Computed values

formula & space group & observed & theory & remark & cell volume per atom [A^3/atom] \\
\hline
antifluorite dilithium sulfide & - & volume 15.62 Å³/atom (diffraction) & PBE & - & 15.4 \\
Ga$_3$AlBAs$_5$ & R3m, no. 160 & - & PET-OMat-S (machine-learned potential) & - & 21.8 \\
NbO2 & C2/m & NbO2 (I41/a): volume 11.72 Å³/atom (diffraction) & PBEsol & - & 13.3 \\
Pb6SeTe5 & P-3m1 & - & PBEsol & - & 32.5 \\
9R-zinc monosulfide & - & ZnS (10-layer polytype, P63mc): volume 19.76 Å³/atom (diffraction) & LDA & - & 18.6 \\
Ge$_2$SiN$_4$ & P2$_1$/m, no. 11 & - & MACE-MPA-0 (machine-learned potential) & - & 11.9 \\
WTaGe$_2$Si$_2$ & Amm2, no. 38 & - & PBEsol & - & 14.6 \\
HfSn2Se6 & C2/m & - & PET-OMat-S+D3(BJ) (machine-learned potential) & - & 25.4 \\
AlB2-type HfB2 & P6/mmm & volume 9.90 Å³/atom (diffraction) & PBEsol & - & 9.7 \\
Si$_3$Ge & P-4m2, no. 115 & - & PBEsol & - & 20.6 \\
antifluorite sodium monoxide & - & volume 14.25 Å³/atom (diffraction) & MACE-MPA-0 (machine-learned potential) & - & 14.6 \\
Mn$_2$SiGe & P2$_1$, no. 4 & - & PBE & - & 12.2 \\
AgHF$_2$ (silver hydrogen difluoride) & R-3m, no. 166 & - & r2SCAN & - & 14.0 \\
PdPtSi & I-4m2, no. 119 & - & SevenNet-l3i5 (machine-learned potential) & doubtful & 15.7 \\
Y3Sc2InN6 & Cm & - & PBE & - & 13.5 \\
Au$_3$K$_2$ & Immm, no. 71 & volume 27.04 Å³/atom (diffraction) & r2SCAN & - & 27.1 \\
SnFe$_3$ & Fm-3m, no. 225 & SnFe3 (P63/mmc): volume 13.98 Å³/atom (diffraction) & PBEsol & - & 12.9 \\
As$_2$FeAlO$_6$ & R3m, no. 160 & - & PBE & - & 12.7 \\
RuNi3 & Pmmn & - & PBEsol & - & 11.1 \\
Cd$_4$ZnMgO$_6$ & P3m1, no. 156 & - & MACE-MPA-0 (machine-learned potential) & - & 15.4 \\
MoCrBiAgO$_8$ & I-4, no. 82 & - & PBEsol & - & 12.7 \\
alpha-elemental tin & - & volume 34.19 Å³/atom (diffraction) & r2SCAN & - & 35.4 \\
CuLiHBr & R3m, no. 160 & - & PBE & - & 17.3 \\
hexagonal close-packed zirconium & - & volume 23.28 Å³/atom (diffraction) & MACE-MPA-0 (machine-learned potential) & - & 23.5 \\
NbTiC$_2$ & R-3m, no. 166 & - & PBEsol & - & 10.5 \\
AlGaSbAs & Pm, no. 6 & - & LDA & - & 25.1 \\
AlGa$_2$In$_2$Sb$_5$ & C222$_1$, no. 20 & - & PBEsol & - & 31.1 \\
Al$_4$Ni$_3$ & C2/m, no. 12 & - & PBEsol & - & 14.0 \\
SnOS & P2$_1$3, no. 198 & - & PBEsol & - & 15.6 \\
Y3TlZnAs3P & R3m & - & PBE & - & 32.0 \\
α-PbO2-type SnO2 & Pbcn & SnO2 (P42/mnm): volume 11.91 Å³/atom (diffraction) & MACE-MPA-0+D3(BJ) (machine-learned potential) & - & 12.1 \\
Ga$_5$SbP$_3$As & P1, no. 1 & - & PBE & - & 23.0 \\